| Crystal | Space group | System | Theory | Remark | Result | experiment |
|---|---|---|---|---|---|---|
| Ba$_3$Mg$_2$Zn | P4/mmm | Cd$_\text{Zn}$, 1-in-4 replacement | DFT-r2SCAN | - | N(E) within ~0.4 eV of E$_F$ 0.886 states/eV per atom | - |
| γ′-Ni3Al | Pm-3m | - | MS-PBEl | - | N(E) within ~0.4 eV of E$_F$ 0.559 states/eV per atom; spin polarization near the Fermi level -46.69 %; maximum local spin moment 0.349 μ_B | ordered moment 0.075 μB (cubic Cu3Au type (L1_2), for Ni, magnetisation) |
| full-Heusler Co$_2$FeAl | - | Ga$_\text{Co}$, 1-in-16 replacement | DFT-PBEsol | - | N(E) within ~0.4 eV of E$_F$ 0.551 states/eV per atom; spin polarization near the Fermi level -25.54 %; total magnetic moment per cell 39.29 μ_B; maximum local spin moment 2.762 μ_B | - |
| Ti2NbCo4Ge4 | Immm | - | SG4 | - | N(E) within ~0.4 eV of E$_F$ 0.759 states/eV per atom | - |
| In$_2$BPAs$_2$ | Imm2 | - | DFT-r2SCAN | - | N(E) within ~0.4 eV of E$_F$ 0.063 states/eV per atom | - |
| Ti$_4$GeN$_3$ | P6$_3$/mmc | In$_\text{Ge}$, In doping level: 25% | optB86b-vdW | - | N(E) within ~0.4 eV of E$_F$ 0.440 states/eV per atom | - |
| RuCu4Al2 | I4mm | - | HISS | - | N(E) within ~0.4 eV of E$_F$ 0.447 states/eV per atom | - |
| Ba2PdCuN | P4/mmm | As substituting for N, 1 in 6 | DFT-HSE06 | - | N(E) within ~0.4 eV of E$_F$ 0.141 states/eV per atom | - |
| Ti4AlC2O | Amm2 | - | DFT-r2SCAN | - | N(E) within ~0.4 eV of E$_F$ 0.343 states/eV per atom | - |
| Nb$_3$Ru | Fm$\bar{3}$m | neutral H$_\text{i}$, supercell size: 32 atoms | DFT-PBEsol | - | N(E) within ~0.4 eV of E$_F$ 0.561 states/eV per atom | - |
| D019 Co$_3$Pt | - | neutral C$_\text{i}$, supercell size: 24 atoms | HSE03 | doubtful: the cells may be in different spin or electronic states, so their differences needn't come from the stated change | N(E) within ~0.4 eV of E$_F$ 0.289 states/eV per atom; spin polarization near the Fermi level -18.16 %; total magnetic moment per cell 38.07 μ_B; maximum local spin moment 2.207 μ_B | - |
| RuIr$_7$ | Fm$\bar{3}$m | neutral Ru$_\text{Ir}$ (next to 12 Ir), supercell size: 32 atoms | LAK | - | N(E) within ~0.4 eV of E$_F$ 0.901 states/eV per atom | - |
| B2 ruthenium aluminide | Pm$\bar{3}$m | Bi$_\text{Ru}$, 1-in-16 replacement | DFT-HSE06 | - | N(E) within ~0.4 eV of E$_F$ 0.381 states/eV per atom | - |
| Mg$_3$Y$_3$RhPd$_2$ | P31m | neutral Mg$_\text{i}$, supercell size: 27 atoms | r2SCAN+rVV10 | - | N(E) within ~0.4 eV of E$_F$ 0.636 states/eV per atom | - |
| NiAgCu$_2$In$_2$ | P3m1 | Au$_\text{Ag}$, 1-in-6 replacement | DFT (LDA) | - | N(E) within ~0.4 eV of E$_F$ 0.347 states/eV per atom | - |
| La2CoPdC | P4/mmm | - | DFT-PBEsol | - | N(E) within ~0.4 eV of E$_F$ 0.550 states/eV per atom | - |
| ZrBi(001) surface | P2$_1$3 | 11.5 Å slab | DFT-HSE06 | - | N(E) within ~0.4 eV of E$_F$ 0.478 states/eV per atom | - |
| Ba2Sr3Ca4 | C2/m | - | DFT-PBEsol | - | N(E) within ~0.4 eV of E$_F$ 1.459 states/eV per atom | - |
| L10 VIr | P4/mmm | Ag substituting for Ir, 1 in 16 | DFT-r2SCAN | - | N(E) within ~0.4 eV of E$_F$ 0.916 states/eV per atom | - |
| Si$_4$C$_3$Ge | Amm2 | - | DFT-r2SCAN | - | N(E) within ~0.4 eV of E$_F$ 0.098 states/eV per atom | - |
| cupric oxide | P4$_2$/mmc | Ga$_\text{Cu}$, 1-in-16 replacement | DFT-PBEsol | - | N(E) within ~0.4 eV of E$_F$ 0.561 states/eV per atom | - |
| Ru2CoAl3 | P4/nmm | neutral C interstitial, 24-atom cell | HISS | - | N(E) within ~0.4 eV of E$_F$ 0.203 states/eV per atom | - |
| hexagonal TbRu3B2 | P6/mmm | substitutional oxygen on the boron site, doped with 16.7% oxygen | PBEsol+SOC | - | N(E) within ~0.4 eV of E$_F$ 1.275 states/eV per atom; total magnetic moment per cell 18.05 μ_B; maximum local spin moment 5.746 μ_B; magnitude of the largest atomic orbital magnetic moment 1.110 μ_B | - |
| RhNiSi$_2$ | P4mm | - | DFT-r2SCAN | - | N(E) within ~0.4 eV of E$_F$ 0.360 states/eV per atom | - |
| Ti4Cu2O | Fd-3m | P substituting for O, 1 in 4 | DFT-r2SCAN | - | N(E) within ~0.4 eV of E$_F$ 0.603 states/eV per atom; spin polarization near the Fermi level -12.55 %; total magnetic moment per cell 10.16 μ_B; maximum local spin moment 0.459 μ_B | - |
| NiIn6 | P4/mmm | Pb substituting for In (site 3 of 3), 1 in 24 | BEEF-vdW | - | N(E) within ~0.4 eV of E$_F$ 0.499 states/eV per atom | - |
| Ga$_7$AlN$_5$As$_3$ | Cm | neutral V$_\text{As}$ (site 3 of 3), supercell size: 32 atoms | HISS | - | N(E) within ~0.4 eV of E$_F$ 0.088 states/eV per atom | - |
| molybdenum mononitride | P3m1 | Re$_\text{Mo}$, 1-in-18 replacement | DFT-PBEsol | - | N(E) within ~0.4 eV of E$_F$ 0.559 states/eV per atom | - |
| Ti$_5$Se$_4$ | I4/m | I$_\text{Se}$, 1-in-12 replacement | r2SCAN+SOC | - | N(E) within ~0.4 eV of E$_F$ 0.716 states/eV per atom | - |
| Ag$_2$IrF$_6$ | P$\bar{3}$1m | neutral O$_\text{i}$, supercell size: 27 atoms | DFT-r2SCAN | - | N(E) within ~0.4 eV of E$_F$ 0.404 states/eV per atom; spin polarization near the Fermi level -27.16 %; total magnetic moment per cell 4.389 μ_B; maximum local spin moment 0.695 μ_B | - |
| Ir$_2$CuZn$_5$ | I4/mmm | - | TM | doubtful | N(E) within ~0.4 eV of E$_F$ 0.347 states/eV per atom | - |
| Ba$_2$Rh$_3$PdSb$_4$ | C222 | As$_\text{Sb}$ (site 2 of 3), 1-in-12 replacement | r2SCAN+D3(BJ)-ATM | - | N(E) within ~0.4 eV of E$_F$ 0.604 states/eV per atom | - |